Task: estimate the HSE06 result for CaAl2Si2-type BaMg<sub>2</sub>As<sub>2</sub>.
Answer: calculated minimum vertical gap between the valence and conduction bands 2.16 eV

Task: estimate the Meep, on r2SCAN+D4 result for joséite-A (Bi<sub>4</sub>TeS<sub>2</sub>).
Answer: wire-grid PER at 248 nm 19.6 dB and wire-grid polarizer transmittance at 248 nm 48 %

Task: estimate the r2SCAN+rVV10 result for In<sub>2</sub>Sn(40-1) [C2/m] (remark: perhaps lowered by a distortion).
Answer: surface energy 0.52 J m⁻²

Task: estimate the r²SCAN result for Ba<sub>2</sub>ZnN<sub>2</sub> [I4/mmm].
Answer: incompressibility 59 GPa

Experimentally, RuGa (Pm-3m) has a formation enthalpy of -70.8 kJ/mol, or -0.3669 eV/atom (powder, high-temperature direct synthesis calorimetry).
Q: What does r²SCAN give for B2 RuGa?
A: The E<sub>f</sub> is -0.33 eV/atom.

Task: estimate the HSE06 result for K<sub>3</sub>NdSb<sub>2</sub>O<sub>6</sub> [P-3m1] (remark: 4f levels left out).
Answer: calculated bandgap energy 3.93 eV

Q: What does r2SCAN, from the optical spectrum give for Cu<sub>4</sub>MnTe<sub>4</sub> [I-42m]?
A: The conduction-electron plasma energy is 3.25 eV.

Task: estimate the HSE06 result for Cu<sub>3</sub>VSe<sub>2</sub>S<sub>2</sub> [Cmm2].
Answer: calculated bandgap energy 1.79 eV

In the lab, BaGd2NiO5 (Immm) shows a volume of 14.07 Å³/atom (diffraction).
Task: estimate the r2SCAN+U result for BaGd<sub>2</sub>NiO<sub>5</sub> [Immm].
Answer: volume per atom 14.1 A^3/atom

Q: What does r2SCAN+U+rVV10 give for MnBr2 [P-3m1]?
A: The degree of cancellation of the positive thermal expansivity contribution by negative-γ phonon modes at T = 300 K (Hubbard-corrected r2SCAN) is 0.00 % and the modulus of elasticity E multiplied by the square of the vdW-corrected r2SCAN+U mean linear expansivity α<sub>L</sub> at 300 K is 15.8 J/(m³ K²).

Q: What does r2SCAN+rVV10 give for Hf<sub>2</sub>Se<sub>3</sub> [Cc]?
A: The E<sub>f</sub> is -1.46 eV/atom.

When FeSi (P213) is measured, the linear thermal expansion coefficient is 12.7 10⁻⁶/K (293 to 1343 K).
Task: estimate the r²SCAN result for epsilon-FeSi [P2<sub>1</sub>3].
Answer: absolute ratio of negative- to positive-Grüneisen mode contributions to thermal expansion at 300 K, calculated with r²SCAN 0.00 % and direction-averaged CLTE at 300 K (full QHA with r2SCAN) 8.7 10⁻⁶/K

In experiments on Fe3Pt (Cu3Au type, Pm-3m), the saturation moment per atom is 2.24 μB (0 K, ordered state). In experiments on Fe3Pt (ordered fcc, Pm-3m), the ordered moment is 2.7 μB (for Fe).
Task: estimate the r²SCAN result for Fe3Pt [Fm-3m].
Answer: maximum atomic magnetic moment μ<sub>max</sub> 3.15 μB, saturation magnetization 2.11 T, magnitude of the spin polarisation P at the Fermi energy 54 % and ferromagnetic stabilization energy relative to the lowest competing magnetic order 193 meV per magnetic atom

Q: What does r²SCAN give for Er<sub>3</sub>TlS(203) [Pnma]?
A: The electron work function is 3.36 eV.

Q: What does r²SCAN give for Cu<sub>4</sub>Zn<sub>3</sub>Ga(312) [P4/mmm]?
A: The electron work function is 4.47 eV.

Q: What does Boltzmann equation in r2SCAN+rVV10, with Hg's mass set to 112.4 give for HgGa<sub>2</sub>GeAs<sub>4</sub> [I-42m] (temperature: 300, mass of: Hg, mass: 112.4)?
A: The relative coherence contribution to the lattice thermal conductivity at 300 K (BTE, r2SCAN, one element's mass changed) is 1.47 %, the four-phonon contribution to the total scattering rate of heat-carrying phonons at 300 K with one element's mass modified (BTE, r2SCAN) is 17.3 %, the phonon MFP at 50% κ<sub>L</sub> accumulation at 300 K from the r2SCAN BTE with the atomic mass of one element modified is 93.5 nm, the lattice thermal conductivity along the a axis at 300 K from the Boltzmann transport equation in r2SCAN with the atomic mass of one element changed is 7.49 W m⁻¹ K⁻¹, the phonon thermal conductivity along the b axis at T = 300 K from r²SCAN Boltzmann transport calculations with the mass of one atomic species modified is 7.49 W m⁻¹ K⁻¹ and the c-axis lattice thermal conductivity at 300 K from the Boltzmann transport equation in r2SCAN with the atomic mass of one element altered is 6.77 W m⁻¹ K⁻¹.